Simulation summary

tetragonal RuTa3 [P4/mmm], -1.5% isotropic strain within the (001) plane
functional: r2SCAN
volume: 16.6 Å³/atom

tetragonal FeHf2Si [I-4m2]
functional: r2SCAN
remark: doubtful: the cells may be in different spin or electronic states, so their differences needn't come from the stated change
volume: 16.5 Å³/atom

CsGaSe2 [Immm], at 8 GPa
functional: rMS-RPBEl
volume: 27.3 Å³/atom

monoclinic C12Cl8N4S2 [C2/m], external pressure of 1 GPa
functional: r2SCAN+D3(BJ)
volume: 15.7 Å³/atom

triclinic Si4CSn2Ge [P1], Cm ordering, 100% unlike pairs
functional: PET-OMAD-S (machine-learned potential)
volume: 20.4 Å³/atom

orthorhombic AlIr2Ca2 [Immm]
functional: PBEsol
volume: 20.1 Å³/atom

triclinic C13H12N2O2 [P-1], +2.4% isotropic strain within the (001) plane
functional: rVV10
volume: 9.4 Å³/atom
experimental value: unstrained C13H12N2O2 (P-1): volume 10.06 Å³/atom (298 K, diffraction)

Ge3Cl8 [F-43c]
functional: rVV10
volume: 29.1 Å³/atom

orthorhombic GaAg7 [Fmmm]
functional: MACE-MPA-0 (machine-learned potential)
volume: 17.8 Å³/atom

trigonal ordered BaAl1.5Ga0.5O4 [P3]
functional: HSE06
volume: 15.2 Å³/atom

orthorhombic C5H7F2N5 [Pnma]
functional: SevenNet-0+D3(BJ) (machine-learned potential)
volume: 8.9 Å³/atom

triclinic C4N5S3 [P-1], external pressure of 1 GPa
functional: r2SCAN+D3(BJ)
volume: 12.8 Å³/atom
experimental value: C4N5S3 (P-1) at ambient pressure: volume 13.91 Å³/atom (293 K, diffraction)